Calculated properties

Ca3GeO [No. 74], +0.75% biaxial strain in the (001) plane
functional: TASK
calculated lowest direct band-gap energy E_dir: 0.879 eV
observed: Ca3GeO (Imma): optical gap 0.8 eV (from a Tauc plot for a direct gap, at room temperature, by diffuse reflectance, on a pressed powder)

NiAs-type PtSn [P63/mmc]
functional: DFT-PBEsol
average DOS within approximately ±0.2 eV of the Fermi level: 0.364 states/eV per atom
mean carrier speed at the Fermi energy: 9.817 10⁵ m/s

ScRhIn5 [No. 123]
functional: DFT-HSE06
average DOS within approximately ±0.2 eV of the Fermi level: 0.279 states/eV per atom

Si3C2 [Cm]
functional: MEAM (force field)
remark: doubtful: it relaxed to a cell whose proportions differ from the given one's by over 8%; without LO-TO splitting
highest optical phonon frequency at Γ: 1204 cm⁻¹

Pb3STeSe [No. 12]
functional: DFT-PBEsol
polycrystalline shear wave velocity: 1.856 km/s
Debye temperature derived from elastic moduli: 200.0 K

Cd2Zn3SSe4 [No. 160], -3% biaxial strain in the (11-20) plane
functional: DFT-PBEsol
remark: without LO-TO splitting
highest optical phonon frequency at Γ: 330 cm⁻¹

PbSi3CGe3 [Pmm2], +3.6% biaxial strain in the (100) plane
functional: DFT (LDA)
average DOS within approximately ±0.2 eV of the Fermi level: 0.056 states/eV per atom
strain-induced change in total energy: 28.56 meV/atom
⟨σ_∥⟩ (tension positive): 5.984 GPa

Cd2Zn2SSe3 [No. 160]
functional: Stillinger-Weber (force field)
bulk elastic modulus: 65 GPa

SrCu2Ge [No. 166], on the lattice of SrCu2Sn
functional: DFT-r2SCAN
average DOS within approximately ±0.2 eV of the Fermi level: 0.249 states/eV per atom
mean carrier speed at the Fermi energy: 6.948 10⁵ m/s
direction-averaged ω_p: 4.046 eV
Drude ħω_p (ab-plane component): 4.597 eV
unscreened plasma frequency along c: 2.615 eV
orientation-averaged ρλ product: 23.16 10⁻¹⁶ Ω m²

HfTaNbC3 [No. 44], -1% uniaxial strain along [100]
functional: DFT-HSE06
calculated band gap: 0.0 eV

CdZn2SeTe2 [No. 3], +2.4% uniaxial strain along [010]
functional: DFT-HSE06
calculated band gap: 0.9 eV

K3Ag3AsP [No. 160]
functional: DFT (LDA)
electron effective mass m*: 0.22 mₑ

TiV5Sn2 [No. 115]
functional: DFT-PBEsol
average DOS within approximately ±0.2 eV of the Fermi level: 1.492 states/eV per atom
C11: 236.4 GPa
C12: 123.1 GPa
C13: 129.3 GPa
C33: 251.3 GPa
C44: -16.26 GPa

BiSb3In4O12 [Pm]
functional: HSE12
hole effective mass (harmonic mean over directions): 2.690 mₑ
mixing enthalpy with respect to Pnma BiInO3 and Pnma SbInO3: 3.538 meV/atom

BaCuSeF [No. 129]
functional: DFT-PBEsol
calculated lowest direct band-gap energy E_dir: 1.314 eV
observed: band gap 3.0 eV (298 K, bulk sample, undoped)

AgGa3As2Se2 [No. 115], +2.4% biaxial strain in the (110) plane
functional: DFT (LDA)
atomic volume: 23 Å³ per atom

Mg2Sc2N2SO [I4/mmm]
functional: OFR2
calculated band gap: 1.0 eV

CsGaS2 [No. 166]
functional: r2SCAN+rVV10
E_f: -1.0 eV per atom

Y5RuAl4 [P4/mmm]
functional: DFT-r2SCAN
intrinsic resistivity at 300 K: 28 uOhm cm

CsSrCO3F [P-6m2], -0.75% biaxial strain in the (11-20) plane
functional: r2SCAN+D3(BJ)-ATM
ε_s: 6

ω-molybdenum
functional: DFT-HSE06
lowest zone-centre optic mode frequency (negative when imaginary): -246.2 cm⁻¹

TiInSeS [R3m]
functional: r2SCAN+SOC
E_f: -1.1 eV per atom

NBT [No. 44]
functional: SCAN+rVV10
hole effective mass (harmonic mean over directions): 1.391 mₑ

GeSi8C [R3m]
functional: DFT (LDA)
remark: doubtful: it includes the strain energy of another functional's geometry
E_f: 0.2 eV per atom

CaWO4 [I41/a], +2% uniaxial strain along [001], other dimensions held
functional: RS-DDH
calculated band gap: 6.8 eV

Ta6Cd3Ag [No. 38]
functional: DFT-r2SCAN
volumetric mass density: 13.62 g/cm³
average nearest-neighbor distance: 2.827 angstrom
length of lattice vector a: 4.773 angstrom
unit cell dimension b: 4.773 angstrom
cell length c: 16.39 angstrom
average Cd-site bond length (14 nearest neighbors): 3.134 angstrom

Ti2Te [No. 194]
functional: DFT-PBEsol
remark: without LO-TO splitting
highest optical phonon frequency at Γ: 321 cm⁻¹

Ga4PAsSb2 [No. 25]
functional: PBEsol+D4+SOC
bulk elastic modulus: 65 GPa

Ti4ZrV3C4 [No. 160]
functional: DFT-r2SCAN
atomic volume: 13 Å³ per atom

NaGeCl3 [No. 161], +1.5% biaxial strain in the (0001) plane
functional: r2SCAN+D3(BJ)-ATM
lowest zone-centre optic mode frequency (negative when imaginary): 38.80 cm⁻¹
average electronic part of the relative permittivity: 2.818
isotropically averaged refractive index n(λ → ∞): 1.679
birefringence Δn (n_e − n_o): -0.033

Sn6Si3Ge [No. 160], +1% uniaxial strain along [11-20]
functional: GFN1-xTB (tight binding)
remark: without LO-TO splitting
highest optical phonon frequency at Γ: 371 cm⁻¹

Cd3ZnSTe3 [No. 160], -3% biaxial strain in the (11-20) plane
functional: DFT-HSE06
lowest zone-centre optic mode frequency (negative when imaginary): 24.13 cm⁻¹